Calculations on the (101) surface of CeCoGeH in P4/nmm (10.4 Å film) with DFT-HSE06 yield an electron affinity of 3.85 eV.
With r2SCAN+rVV10, we obtain for the (001) surface of FeB-type HfSi in Pnma (10.4 Å film) (remark: doubtful: it includes the strain energy of another functional's geometry) a surface energy of 2.73 J/m².
With DFT-r2SCAN, we obtain for Co4CuAg5Al4 in P-1 a density of 8.095 g/cm³, a mean distance to the nearest neighbour of 2.512 Å, a lattice constant a of 4.636 Å, a lattice constant b of 5.654 Å, a lattice constant c of 8.278 Å and a mean distance from Ag to its 12 nearest neighbours of 2.775 Å.
Calculations on Sn substituting for Al in MgZr6Al in P4/mmm (1 in 4) with optB88-vdW yield a density of states within about 0.4 eV of the Fermi level of 0.993 states/eV per atom.
Calculations on the (100) surface of orthorhombic BeSiN2 in Pna21 (7.5 Å film) with DFT-HSE06 yield an ionization potential of 6.48 eV.
Calculations on a two-dimensional (2D) nanosheet of MnTa2F12 in P-1 (2L) with r2SCAN+rVV10 yield a net magnetic moment of 0.33 μB per atom.
Calculations on a (0001)-oriented hcp tin surface (5.3 Å thick film) with HSE12 yield a density of states within about 0.2 eV of the Fermi level of 0.345 states/eV per atom.
With DFT-r2SCAN, we obtain for CsPSSe2 in Immm a volume of 34.1 Å³ per atom.
Calculations on the (100) surface of Mn2B in I4/mcm (7.5 Å film) with DFT-PBEsol (remark: doubtful) yield a mean distance to the nearest neighbour of 2.087 Å, a distance between the film's outermost nuclei of 6.587 Å and a shortest distance between two atoms of 2.035 Å.
With DFT-r2SCAN, we obtain for a (100)-oriented ordered Mn2Ga0.5Al0.5 surface in Cmmm (5.8 Å thick film) a computed band gap of 0.00 eV.
Calculations on La4RhPd in P4/mcc with DFT-PBEsol yield a density of states within about 0.4 eV of the Fermi level of 1.238 states/eV per atom, a shear modulus (Hill average) of 6.38 GPa, a Young's modulus (Hill average) of 18.36 GPa, an elastic constant C11 of 77.02 GPa, an elastic constant C12 of 70.10 GPa and an elastic constant C13 of 40.79 GPa.
Calculations on PdCu2Sn2 in P-6m2 with DFT-r2SCAN yield a formation energy of -0.08 eV per atom.
With DFT-HSE06, we obtain for wakefieldite (yttrium orthovanadate) a computed widest gap near the Fermi level of 4.490 eV and a computed gap between filled and empty levels of 4.490 eV. In the lab, it shows a band gap of 3.8 eV (zircon, single crystal, optical absorption and reflectance).
Calculations on a (100)-oriented LiAgSO4 surface in I-4 (10.1 Å thick film) with MS0 yield an electron affinity of 3.59 eV.
With DFT-r2SCAN, we obtain for a copper-on-zinc substitution (CuZn) in ZnSn2 in Fm-3m (site fraction 1/8) a substitution energy of -0.14 eV.
Calculations on Ag substituting for Co in Co3Si in P63/mmc (1 in 18) with DFT-r2SCAN yield a density of states within about 0.4 eV of the Fermi level of 1.096 states/eV per atom.